SCAN predicts that BeZnS₂ in P-4m2 has a compression modulus of 90 GPa.
GGA-PBEsol gives Li₈Se₃S in Pm-3m a compression modulus of 37 GPa.
PET-OMAD-S (machine-learned potential) predicts that CsRbH₂ in P4/mmm has a compression modulus of 13 GPa.
r²SCAN predicts that HfNbN in P4/nmm has a compression modulus of 220 GPa.
GGA-PBEsol gives RuAgCu₂ in P3m1 a compression modulus of 185 GPa.
PET-MAD-S 1.6 (machine-learned potential) predicts that Pb2MgSe2Te in I4/mmm has a compression modulus of 48 GPa.
DFT-LDA predicts that L12 TiIr3 in Pm-3m has a compression modulus of 346 GPa.
PET-OMAD-S (machine-learned potential) predicts that MgZnSe₂ in P3m1 has a compression modulus of 53 GPa.
GGA-PBEsol predicts that γ-TiCu in P4/nmm has a compression modulus of 146 GPa.
GGA-PBEsol predicts that AlBN₂ in P-4m2 has a compression modulus of 268 GPa.
GGA-PBEsol gives Sc2AlIn5 in I4/mmm a compression modulus of 70 GPa.
PET-OMAD-S (machine-learned potential) predicts that InAl3Sb4 in P-43m has a compression modulus of 49 GPa.
PET-OMAD-S (machine-learned potential) predicts that CsCl-type LiAg in Pm-3m has a compression modulus of 48 GPa.
DFT-LDA gives Ba₃PbSe₄ in Pm-3m a compression modulus of 47 GPa.
PET-OMat-S (machine-learned potential) gives WTiN in Pmn2₁ a compression modulus of 259 GPa.
PET-OMAD-S (machine-learned potential) gives LaPb3 in Pm-3m (at 8 GPa) a compression modulus of 84 GPa.
PET-OMAD-S (machine-learned potential) gives InAl₂P₂Sb in P3m1 a compression modulus of 64 GPa.
GGA-PBE gives CuAgI₂ in P-4m2 a compression modulus of 31 GPa.
GGA-PBEsol gives zinc-blende InP in F-43m (pressure: 4 GPa) a compression modulus of 85 GPa. Experiment gives InP (F-43m) at ambient pressure a bulk modulus of 72.9 GPa.
PET-OMAD-S (machine-learned potential) predicts that Zn4Se3O in P-43m has a compression modulus of 78 GPa.
GGA-PBEsol predicts that B1 LiCl has a compression modulus of 35 GPa. In the lab, it shows a bulk modulus of 29.8 GPa (rocksalt, 293 K).
GGA-PBE gives RhCuAl₂ in P4/mmm a compression modulus of 153 GPa.
GGA-PBEsol predicts that L11 PtCu has a compression modulus of 230 GPa.
GGA-PBEsol gives In₂GaP₃ in P-3m1 a compression modulus of 89 GPa.
GGA-PBEsol predicts that rhombohedral GeSe in R3m has a compression modulus of 49 GPa. In experiments on GeSe (Pnma), the bulk modulus is 37.9 GPa.
PW91 gives WNb₃ in P4/mmm a compression modulus of 201 GPa.
PET-OMAD-S (machine-learned potential) gives ScAgO₂ in P6₃/mmc a compression modulus of 134 GPa.
GGA-PBEsol predicts that AuCuIn₂ in P-3m1 has a compression modulus of 88 GPa.
GGA-PBEsol gives half-Heusler HfPdSn a compression modulus of 138 GPa.
GGA-PBEsol predicts that AlB2-type MgB₂ has a compression modulus of 153 GPa. In the lab, it shows a bulk modulus of 151 GPa (X-ray powder diffraction in diamond anvil cell).
PET-OMAD-S (machine-learned potential) gives MoRuSi in F-43m a compression modulus of 225 GPa.
GGA-PBEsol predicts that GaAlP₂ in P-4m2 has a compression modulus of 86 GPa.